First-principles data

| Formula | Symmetry | Case | Method | Remark | Result | measured |
|---|---|---|---|---|---|---|
| CsCl-type ruthenium monosilicide(110) surface | No. 221 | 12.3 Å film | DFT-LDA | - | density of states within about 0.2 eV of the Fermi level 0.301 states/eV per atom | - |
| Li₃AgPd₂H₄ | No. 38 | - | PET-MAD-S 1.6 (machine-learned potential) | - | bulk modulus 54 GPa | - |
| B3 magnesium telluride | - | - | DFT (PBE) | - | lattice constant a 6.508 Å; density 3.660 g/cm³; mean distance to the nearest neighbour 2.818 Å; mean distance from Mg to its 4 nearest neighbours 2.818 Å | a = 6.42 Å (zincblende); MgTe (wurtzite, P63mc): density 3.86 g/cm³ (calculated (X-ray) density) |
| NbWMo | Fmm2 | - | DFT (PBE) | - | density of states within about 0.2 eV of the Fermi level 0.480 states/eV per atom; mean Fermi velocity 8.095 10⁵ m/s | - |
| wurtzite InAs | P63mc | (11-20) surface, 6.5 Å film | DFT-LDA | doubtful: it includes the strain energy of another functional's geometry | surface energy 0.6 J/m2 | InAs (F-43m): surface energy 0.43 J/m² (single crystal, (110) face, indentation) |
| ordered Mg₀.₆Zn₀.₄O | No. 166 | neutral zinc vacancy, 40-atom cell | r2SCAN meta-GGA | - | computed widest gap near the Fermi level 3.705 eV; computed gap between filled and empty levels 0.000 eV | - |
| PbNCSCl | No. 11 | - | PET-OMat-S (machine-learned potential) | doubtful: it includes the strain energy of another functional's geometry | formation energy -0.4 eV/atom | - |
| In₅SbPAs₃ | No. 1 | - | DFT (PBEsol) | - | energy of mixing from In5P2As3 and In5Sb2As3 in the C2 structure 4.392 meV/atom | - |
| TaNb | Cmmm | - | DFT (PBE) | doubtful: it includes the strain energy of another functional's geometry | formation energy 0.0 eV/atom | - |
| Heusler LuCu2In | Fm-3m | Ag substituting for Cu, 12.5% Ag | DFT (PBE) | - | lattice constant a 6.627 Å; mean distance from the doped site to its 8 nearest neighbours 2.916 Å; change in volume per atom 2.533 % | - |
| ZrGeO4 | I-4m2 | Sc substituting for Zr, 1 in 5 | r2SCAN meta-GGA | - | net spin moment of the cell 1 μB; largest spin moment on one atom 0.136 μB | - |
| TaSnSe₄ | No. 10 | sheet, 1 layer | PBE+D3(BJ) | - | work function 5.3 eV | - |
| CuGaW₂O₈ | No. 15 | - | HSE03 | - | computed band gap 1.4 eV | - |
| MgNiO₂(11-20) surface | No. 166 | 7.5 Å film | DFT-LDA | - | work function 4.2 eV | - |
| InAlO₃(10-10) surface | No. 194 | 11.3 Å film | DFT-LDA | doubtful: it includes the strain energy of another functional's geometry | surface energy 1.2 J/m2 | - |
| CrMnO₄ | No. 65 | - | DFT (PBE) | - | lattice constant a 6.284 Å; lattice constant b 6.291 Å; lattice constant c 2.890 Å | - |
| NaCl-type potassium hydride | - | - | PBEsol+D3 | - | longitudinal speed of sound in a polycrystal 4.323 km/s; transverse speed of sound in a polycrystal 2.656 km/s; elastic Debye temperature 313.4 K | - |
| zincblende gallium(III) phosphide | - | - | GFN1-xTB (tight binding) | - | volume 23 Å³/atom | volume 20.24 Å³/atom (diffraction) |
| AlB₂P₃ | No. 156 | germanium substitutional on boron (site 1 of 2), 1 in 8 | PW91 | - | computed gap between filled and empty levels 0.000 eV | - |
| ordered NbBr₃.₅Cl₀.₅ | No. 8 | - | PBE+D3(BJ) | - | volume 28 Å³/atom | - |
| 3C-SiC | F-43m | Sb substituting for C, 1 in 27 | DFT (PBEsol) | - | lattice constant a 4.416 Å; mean distance from the doped site to its 4 nearest neighbours 2.316 Å; change in volume per atom 3.976 % | - |
| ordered WSe₁.₅Te₀.₅ | No. 156 | neutral tellurium-on-tungsten antisite (next to 3 Se and 3 Te), 24-atom cell, from the pure elements | rev-vdW-DF2 | - | formation energy 3.8 eV | - |
| rhombohedral GeSe | R3m | - | rSCAN | - | computed smallest direct gap 0.514 eV | GeSe (orthorhombic layered, Pnma): smallest direct gap 1.21 eV (300 K, photoreflectance) |
| Sn (elemental tin) | No. 191 | - | DFT (PBE) | - | density of states within about 0.4 eV of the Fermi level 0.506 states/eV per atom | - |
| SnPb₂SiCGe₃ | No. 38 | - | DFT (PBEsol) | - | lattice constant a 3.991 Å; lattice constant b 8.291 Å; lattice constant c 11.86 Å; density 6.697 g/cm³; mean distance to the nearest neighbour 2.350 Å; shortest distance between two atoms 2.310 Å | - |
| ordered InP₀.₆As₀.₄ | No. 160 | - | DFT (PBE) | - | volume 28 Å³/atom | - |
| Hg₂MgSTe₂(100) surface | No. 44 | 6.7 Å film | DFT (PBE) | doubtful: it includes the strain energy of another functional's geometry | surface energy 0.2 J/m2 | - |
| BiSb₃SeTe₅ | No. 8 | neutral tellurium-on-antimony antisite (site 2 of 3), 30-atom cell, from the pure elements | r2SCAN+D3(BJ) | doubtful: it includes the strain energy of another functional's geometry | formation energy 1.0 eV | - |
| HfNBr | Pmmn | neutral Hf vacancy, 24-atom cell, from the pure elements | TPSS | doubtful: it includes the strain energy of another functional's geometry | formation energy 12.2 eV | - |
| LiCuZr4S8 | I-4m2 | neutral S vacancy (next to 1 Li and 3 Zr), 28-atom cell | RPBE | doubtful: the average over energy may be far from the value at the Fermi level itself, and can even change the other way | density of states within about 0.4 eV of the Fermi level 0.439 states/eV per atom | - |
| Ga₄NAs₃ | No. 8 | germanium substitutional on arsenic (site 2 of 3), 16.7% Ge | rSCAN | - | density of states within about 0.4 eV of the Fermi level 0.147 states/eV per atom | - |
| LaFeSi | No. 129 | neutral native iron interstitial, 24-atom cell, from the pure elements | MACE-MPA-0 (machine-learned potential) | - | formation energy 1.6 eV | - |